First-principles data

MnCr2Se4 (P-1) by r2SCAN (remark: doubtful) => Voigt–Reuss–Hill shear modulus 36.23 GPa, VRH-averaged elastic modulus E 90.86 GPa, highest spin magnetic moment among all atomic sites 4.393 Bohr magnetons, Poisson's ratio from the Hill-averaged bulk and shear moduli 0.254, longitudinal sound velocity vl (polycrystalline) 4.454 km/s, vt (polycrystal) 2.557 km/s
orthorhombic tridymite (SiO2) (C2221) by HSE06 => a-axis length 5.029 Å, cell parameter along the b axis 8.853 Å, cell length c 8.353 Å, calculated density 2.146 g cm⁻³, average nearest-neighbor distance 1.605 Å, minimum distance from Si to its nearest neighbors 1.602 Å; vs experiment: a = 5.034, b = 8.755, c = 8.212 Å (diffraction, on the paper's own axes), density = 2.26 g/cm³ (α-tridymite, natural mineral)
Ba2PbV6O18 (C222) by HSE06 => heat of formation -2.54 eV per atom
BaInGeH (P3m1) by HISS (remark: without LO-TO splitting) => highest Γ-point phonon frequency 1083 cm⁻¹
RbLi2SbBr6 (R-3) by r2SCAN => lowest zone-center optical phonon frequency (negative if imaginary) 40.00 cm⁻¹, mean electronic dielectric constant ε∞ 3.188, zero-frequency electronic refractive index (directional average) 1.786, ne − no -0.231
BaNdN (P4/nmm) by MS-B86bl => net spin moment 1.04 μB/atom
Ag2CdGeS4 (I-42m), -1% uniaxial strain along [100] by r2SCAN => cell volume per atom 23.0 Å3/atom
ordered Hf0.5Ti1.5SnC3 (P3m1) by vdW-DF => calculated bandgap energy 1.04 eV
Al3NPAs (Imm2), at 10 GPa by r2SCAN0 => calculated Eg^dir 2.366 eV
RbAuSe2O8 (P-1) by r2SCAN => cell volume per atom 16.2 Å3/atom; vs experiment: RbAuSe2O8 (C2/m): volume = 15.55 Å³/atom (diffraction)
CoNi2Ga3 (P4/mmm), at a pressure of 8 GPa by r2SCAN+rVV10 => calculated bandgap energy 0.00 eV
ordered Ba1.5Sr0.5HfS4 (C2) by HSE06 => calculated bandgap energy 3.90 eV